Computed values

| formula | space group | system | functional | V/N [A^3/atom] | measured |
|---|---|---|---|---|---|
| NaAg4Cl5 | I4/mmm, #139 | - | HSE06 | 22.1 | - |
| Mg2Zn3Se5 | I-4m2, #119 | - | WC | 23.9 | - |
| InAuSb2 | Pmm2, #25 | - | PET-OMAD-S (machine-learned potential) | 24.3 | - |
| Ca2MgPd2 | Immm, #71 | biaxially strained by +0.8% in the (001) plane | r2SCAN | 22.8 | - |
| AcScTeO6 | P312, #149 | - | revTPSS | 14.9 | - |
| HgPt3Al8 | Pm-3m | - | rev-vdW-DF2 | 18.2 | - |
| SnSiO4 | Cmmm, #65 | biaxially strained by +2% in the (010) plane | r2SCAN | 10.2 | - |
| TeAsI | P3m1, #156 | - | vdW-DF3-opt1 | 31.3 | - |
| C40 VSi2 | - | - | PBEsol | 12.4 | volume 12.82 Å³/atom (diffraction) |
| Hf2PdAg | Fm-3m, #225 | - | vdW-DF2 | 20.3 | - |
| BaRhCoSb2 | I-4m2, #119 | - | r2SCAN | 24.1 | - |
| NaNiO2 | P21/c, #14 | - | r2SCAN | 9.8 | NaNiO2 (C2/m): volume 9.98 Å³/atom (diffraction) |
| PbSiO4 | Cmmm | - | r2SCAN | 10.8 | - |
| normal spinel MgAl2O4 | - | uniaxial strain ε = -0.8% along [110] | rigid-ion Morse (force field) | 9.4 | unstrained MgAl2O4 (Fd-3m): volume 9.87 Å³/atom (diffraction) |
| HfPtS2Se2 | C2/m, #12 | - | optB88-vdW | 22.2 | - |
| AgAu3Br3I | Cm, #8 | - | r2SCAN | 33.3 | - |